LDA+U predicts that VPbN$_{2}$F$_{2}$ in Pm has a theoretical band gap of 0.00 eV.
DFT-PBE predicts that intermetallic IrSn$_{2}$ in Fm-3m (under 4 GPa pressure) has a lowest optical phonon at the zone centre (negative if imaginary) of 152.9 cm⁻¹.
PET-OMat-S (machine-learned potential) gives magnesium cadmium zinc sulfide (MgCdZn$_{2}$S$_{4}$) in Amm2 (+3.6% biaxial (010) strain at constant perpendicular cell length) an energy relative to the unstrained cell of 23.96 meV/atom and a mean in-plane stress, positive in tension of 4.418 GPa.
In the lab, As (R-3m) shows a volume of 21.33 Å³/atom (78 K, diffraction). DFT-PBEsol predicts that As in Pm-3m has a volume of 19.5 Å³ per atom.
HSE06@PBE predicts that HfGe$_{4}$SiN$_{8}$ in R3m (biaxial ε$_{∥}$ = +0.8%, (10-10) plane) has a theoretical band gap of 3.01 eV.
rVV10 predicts that GeSb2S2Te2 in R3m (+3% biaxial strain in the (0001) plane, other dimensions held) has a hole mass (harmonic mean over directions) of 0.413 m_e, an energy relative to the unstrained cell of 15.92 meV/atom and a mean in-plane stress, positive in tension of 2.812 GPa.
Experimentally, TiO2 (Pbca) has a volume of 10.72 Å³/atom (diffraction). GFN1-xTB (tight binding) gives brookite (TiO$_{2}$) a volume of 9.6 Å³ per atom.
PW91 gives yttrium lithium titanium oxide (YLiTi$_{2}$O$_{6}$) in Pmn2$_{1}$ a formation energy of -3.19 eV per atom.